Simulation summary

Formula & Space group & Case & Method & Remark & Result & observed \\
\hline
ferroelectric LiTaO3 & R3c & - & SevenNet-l3i5+D3(BJ) (machine-learned potential) & - & lowest optical-branch frequency at the BZ center (negative for an imaginary mode) 134.1 cm^-1 & - \\
Cd6Se5Te & R3 & - & MACE-MPA-0 (machine-learned potential) & - & lowest optical-branch frequency at the BZ center (negative for an imaginary mode) 34.46 cm^-1 & - \\
HfTi2SiO8 & C2/m & +2% biaxial strain in the (001) plane & MACE-MPA-0 (machine-learned potential) & - & strain energy Es 8.868 meV/atom; average in-plane stress (tensile positive) 6.817 GPa & - \\
BP & P63/mmc & - & rev-vdW-DF2 & doubtful & Hill-averaged shear modulus GH 47.84 GPa; Hill-averaged Young's modulus 117.3 GPa; C11 400.8 GPa; C12 110.9 GPa; C13 -0.64 GPa; C33 29.24 GPa & BP (F-43m): shear modulus = 157 GPa (polycrystal, derived from nanoindentation modulus and X-ray bulk modulus), Young's modulus = 362 GPa (polycrystal, nanoindentation) \\
V2TaNbSe8 & C2/m & - & LDA & - & ΔHf -0.7 eV atom⁻¹ & - \\
Fe3PdNi2 & C2/m & -2% equibiaxial strain in (001) & WC & - & magnetic moment 1.6 μ_B/atom & - \\
Li2AgAlN2 & Pmn21 & pressure: 12 GPa & SCAN & - & hole conductivity effective mass (directional harmonic mean) 1.524 m₀ & - \\
PdCrO2 & C2/m & [010] axis strained uniaxially by -3% & revPBE & - & density of states within about 0.4 eV of the Fermi energy 0.298 states/eV per atom; largest local spin magnetic moment μ_spin 2.541 Bohr magnetons & unstrained PdCrO2 (delafossite, R-3m): ordered moment = 2.2 μB (single crystal, for Cr, 2 K, single-crystal neutron diffraction) \\
ordered Cd0.5Hg0.5Te & P-4m2 & [100] axis strained uniaxially by +1% & PBEsol & - & unit-cell parameter c 6.439 Å; ρ 6.832 g/cm3; mean distance to the closest neighbouring atom 2.817 Å; smallest first-neighbour distance of mercury 2.823 Å; distance from mercury to the furthest atom in its first coordination sphere 2.826 Å; average lateral strain -0.360 % & - \\
Pt5PdGe2Si & Amm2 & [010] axis strained uniaxially by +1.5% & PET-OMat-S (machine-learned potential) & - & mean atomic volume 16 Å^3/atom & - \\
TaAl2 & P6222 & - & PBEsol & - & unit-cell parameter a 4.973 Å; unit-cell parameter c 6.921 Å; ρ 7.893 g/cm3; mean distance to the closest neighbouring atom 2.705 Å & - \\
ScLuO3 & P3m1 & - & HSE06 & - & theoretical lowest direct band-gap energy E_dir 5.816 eV & - \\
TbIrSi2 & Immm & [100] axis strained uniaxially by -3% & PBE & - & unit-cell parameter a 4.081 Å; lattice parameter b 8.648 Å; unit-cell parameter c 16.01 Å; ρ 9.574 g/cm3; mean distance to the closest neighbouring atom 2.533 Å; smallest first-neighbour distance of silicon 2.371 Å & - \\
rutile HfO2 & P42/mnm & - & PW91 & - & total energy with respect to the P21/c structure 26.22 meV/atom & - \\
RbAgO & I4/mmm & - & PET-OMat-S (machine-learned potential) & - & mean atomic volume 26 Å^3/atom & volume = 23.74 Å³/atom (diffraction) \\
Li2SrNb2O7 & I4/mmm & +1.5% uniaxial strain along [001] & PBE & - & unit-cell parameter a 3.969 Å; unit-cell parameter c 18.60 Å; ρ 4.527 g/cm3; mean distance to the closest neighbouring atom 2.049 Å; smallest first-neighbour distance of lithium 2.084 Å; distance from lithium to the furthest atom in its first coordination sphere 2.084 Å & unstrained Li2SrNb2O7 (I4/mmm): a = 3.958, c = 18.011 Å (diffraction) \\
Mg2ZnO3 & P-3m1 & +2% biaxial strain in (0001), no Poisson relaxation & LDA & - & mean distance to the closest neighbouring atom 2.111 Å; smallest first-neighbour distance of oxygen 2.103 Å; distance from oxygen to the furthest atom in its first coordination sphere 2.137 Å & - \\
Ba2SnTiO6 & P4/mmm & pressure: 2 GPa & r²SCAN & - & theoretical lowest direct band-gap energy E_dir 2.503 eV & - \\
Ti2NbVSi8 & Pmm2 & - & LDA & doubtful: it includes the strain energy of another functional's geometry & ΔHf -0.5 eV atom⁻¹ & - \\
MnAuNiIn & P-43m & - & PET-OMat-S (machine-learned potential) & - & B0 108 GPa & - \\
CuZnPCl & - & 2D sheet & PBE & - & theoretical band gap 0.0 eV & - \\
CdZnAsCl & R3m & - & PBE+D3(BJ) & - & mean atomic volume 27 Å^3/atom & - \\
B2 RuAl & - & pressure: 6 GPa & LAK & - & theoretical band gap 0.0 eV & RuAl (Pm-3m) at ambient pressure: band gap = 0 eV (metallic, no gap) \\
ordered Si2.5Ge0.5N4 & Cc & +2% equibiaxial strain in (001) & GFN1-xTB (tight binding) & - & strain energy Es 9.367 meV/atom; average in-plane stress (tensile positive) 6.423 GPa & - \\
SrPbAsI & R3m & - & optB88-vdW & - & theoretical band gap 1.4 eV & - \\
high quartz (SiO2) & - & -1.5% equibiaxial strain in (11-20) & PBE & - & out-of-plane strain normal to (11-20) 1.565 % & - \\
ordered Ga0.5Al0.5N & P3m1 & -2% equibiaxial strain in (0001) & PBE & - & lowest optical-branch frequency at the BZ center (negative for an imaginary mode) 113.7 cm^-1; one-third of the trace of the high-frequency dielectric tensor 5.120; orientationally averaged refractive index in the long-wavelength limit 2.263; extraordinary minus ordinary refractive index 0.062 & Ga0.5Al0.5N (alloy, P63mc): electronic permittivity = 4.4 (film, in the basal plane, infrared ellipsometry) \\
TiZnGa2 & P4/mmm & [001] axis strained uniaxially by +1.5% & r²SCAN & - & density of states within about 0.2 eV of the Fermi energy 0.273 states/eV per atom; mean Fermi speed 6.954 10⁵ m/s & - \\
ZrSiO4 & Cmmm & pressure: 6 GPa & PW91 & - & CBM effective mass 0.59 m₀ & - \\
SnGeSSe3 & P3m1 & -0.8% equibiaxial strain in (0001) & RPBE+D3 & - & theoretical lowest direct band-gap energy E_dir 0.624 eV & - \\
BaPbSr2Hf4O12 & I4/mmm & - & PET-OMat-S (machine-learned potential) & - & mean atomic volume 14 Å^3/atom & - \\
ordered InAs0.2Sb0.8 & R3m & - & PBEsol & - & ρ 5.659 g/cm3; mean distance to the closest neighbouring atom 2.764 Å; unit-cell parameter a 4.552 Å; unit-cell parameter c 55.72 Å; average distance from the In site to its 4 nearest neighbors 2.788 Å & - \\